When Te2V (C2/m) at ambient pressure is measured, the volume is 24.47 Å³/atom (diffraction). r2SCAN+D3(BJ) predicts that rhombohedral Te$_2$V (#160) (at 0.5 GPa) has a volume of 25.3 Å³ per atom. DFT (LDA) gives hexagonal I$_3$Ru (#193) a density of states within about 0.2 eV of the Fermi level of 0.960 states/eV per atom. hybrid DFT (HSE06) predicts that MgAg2SiTe4 (I-42m, #121) (under uniaxial strain of -0.5% in the [110] direction) has a mean electron mass of 0.16 electron masses. DFT (LDA) gives cubic Ag$_3$O$_4$Sb (#218) a density of states within about 0.4 eV of the Fermi level of 0.391 states/eV per atom. MACE-MPA-0 (machine-learned potential) gives orthorhombic AgAl$_4$IrPt$_2$ (#47) (remark: without LO-TO splitting) a top optical phonon of 338 cm⁻¹. DFT (PBEsol) predicts that trigonal O$_6$Rh$_2$Sr (#162) has a net moment of 0.12 μB per atom. DFT (PBEsol) predicts that hexagonal Ag$_2$Al$_3$FeGa$_3$ (#189) has a density of 6.692 g/cm³, a mean distance to the nearest neighbour of 2.561 Å, a lattice constant a of 7.234 Å, a lattice constant c of 3.076 Å and a mean distance from the Ag site to its 9 nearest neighbours of 2.754 Å. DFT (r2SCAN) predicts that orthorhombic Al$_5$Ni$_6$Sn (#65) has an energy of formation of -0.54 eV per atom.